Calculated properties

Q: What does WC give for NaNCO in R3m?
A: The V/N is 15 Å^3/atom.
When it is measured, the volume is 13.93 Å³/atom (diffraction).

Q: What does DFT (PBEsol) give for K$_{3}$P in Fm$\bar{3}$m?
A: The V/N is 30 Å^3/atom.

Task: estimate the DFT (LDA) result for SnPdMgLi in F$\bar{4}$3m.
Answer: V/N 16 Å^3/atom
Measurements on it find a volume of 16.54 Å³/atom (diffraction).

Q: What does DFT (PBE) give for NbNaN$_{2}$ in R$\bar{3}$m?
A: The V/N is 12 Å^3/atom.

Q: What does DFT (PBEsol) give for Li$_{3}$NaTe$_{2}$ in Pn$\bar{3}$m?
A: The V/N is 25 Å^3/atom.

Q: What does PET-MAD-S 1.6 (machine-learned potential) give for Y$_{2}$C in R$\bar{3}$m (-2% isotropic strain within the (0001) plane)?
A: The V/N is 23 Å^3/atom.
In the lab, unstrained Y2C (R-3m) shows a volume of 22.71 Å³/atom (diffraction).

Task: estimate the GFN1-xTB (tight binding) result for AuNb$_{7}$ in Im$\bar{3}$m.
Answer: V/N 18 Å^3/atom

Q: What does DFT (r2SCAN) give for NbAlC$_{2}$ in P$\bar{6}$m2?
A: The V/N is 11 Å^3/atom.

Task: estimate the DFT (LDA) result for WVSi in F$\bar{4}$3m.
Answer: V/N 16 Å^3/atom

Task: estimate the DFT (r2SCAN) result for B2 CdSc.
Answer: V/N 22 Å^3/atom

Task: estimate the DFT (PBE) result for cubic BAs (-1.2% isotropic strain within the (111) plane).
Answer: V/N 14 Å^3/atom
Experiment gives unstrained BAs (F-43m) a volume of 13.63 Å³/atom (diffraction).

Task: estimate the MACE-MPA-0+D3(BJ) (machine-learned potential) result for 2H-SnS$_{2}$ in P$\bar{3}$m1 (+1.6% isotropic strain within the (0001) plane).
Answer: V/N 23 Å^3/atom

Q: What does PBE+D3 give for rock-salt CaSe in Fm-3m (-1% biaxial strain in the (001) plane)?
A: The V/N is 25 Å^3/atom.

Task: estimate the PET-OMat-S (machine-learned potential) result for AgAlO2 in P63/mmc (at 4 GPa).
Answer: V/N 11 Å^3/atom
Measurements on AgAlO2 (P63/mmc) at ambient pressure find a volume of 11.09 Å³/atom (diffraction).

Task: estimate the PW91 result for Pt$_{5}$Ca in P6/mmm.
Answer: V/N 19 Å^3/atom

Task: estimate the DFT (PBE) result for Al$_{3}$Ti in P4/mmm.
Answer: V/N 16 Å^3/atom

Task: estimate the PET-OMAD-S (machine-learned potential) result for MoSrS$_{4}$ in I4$_{1}$/a.
Answer: V/N 25 Å^3/atom

Task: estimate the DFT (r2SCAN) result for hexagonal TiB$_{2}$ (under an applied pressure of 1.5 GPa).
Answer: V/N 8 Å^3/atom
Measurements on TiB2 (P6/mmm) at ambient pressure find a volume of 8.59 Å³/atom (diffraction).

Q: What does DFT (PBEsol) give for Zn$_{3}$MgNa$_{4}$As$_{4}$ in I$\bar{4}$2m?
A: The V/N is 21 Å^3/atom.

Q: What does PET-OMAD-S (machine-learned potential) give for Ga2AlP2Sb in I-4m2?
A: The V/N is 23 Å^3/atom.

Task: estimate the DFT (PBE) result for GaAlScN$_{3}$ in P3m1.
Answer: V/N 10 Å^3/atom

Task: estimate the DFT (PBEsol) result for TiVSi$_{4}$ in F222.
Answer: V/N 13 Å^3/atom

Task: estimate the DFT (PBEsol) result for ZnHgTe$_{2}$ in P3m1.
Answer: V/N 31 Å^3/atom

Q: What does DFT (LDA) give for ScAl2N3 in I-4m2?
A: The V/N is 11 Å^3/atom.